Crystal; Space group; Case; Theory; Result; experiment
gamma-gallium monoselenide; No. 160; biaxial ε_∥ = +1.2%, (0001) plane; r2SCAN+D3(BJ); calculated minimum direct band gap 1.131 eV; unstrained GaSe (R3m): band gap = 2.01 eV (295 K, photoluminescence peak)
V₂WCN₂; No. 6; -; GGA-PBEsol; V/N 9.8 Å^3/atom; -